Within r2SCAN+U, ZnNiMnF₆ (P4₂nm, #102) is found to have a theoretical band gap of 3.23 eV.

Cs₂NaAlBi₂ (Ibam, #72) was studied in HSE06, where its theoretical band gap equals 1.19 eV.

Within HSE06, CsLaTiO₄ (P2₁/m, #11) is found to have a theoretical band gap of 5.37 eV.

Within r²SCAN, LuHf5 (P-62m) is found to have a theoretical band gap of 0.00 eV.

Within HSE06, Na₂CaSbH (P4/mmm, #123) is found to have a theoretical band gap of 1.07 eV.

Fr₂NaAcCl₆ (Fm3̄m, #225) was studied in DD-RSH-CAM with spin-orbit coupling, where its theoretical band gap equals 8.35 eV.

TlHfF₅ (Amm2, #38) was studied in HSE06, where its theoretical band gap equals 3.81 eV.

RbYbBr₃ (Pnma, #62) was studied in HSE06, where its theoretical band gap equals 3.06 eV.

Within r2SCAN+U, Na₃TiF₆ (P2₁/c, #14) is found to have a theoretical band gap of 2.05 eV.

In experiments on YBi2O4Cl (P4/mmm), the band gap is 2.5 eV (powder, diffuse reflectance). Within r²SCAN, YBi2O4Cl (P4/mmm) is found to have a theoretical band gap of 1.87 eV.

Na3Fe3TiO8 (P2/m) was studied in r2SCAN+U, where its theoretical band gap equals 2.17 eV.

K₆MgBi₃ (P6₃/mmc, #194) was studied in PBEsol, where its theoretical band gap equals 0.00 eV.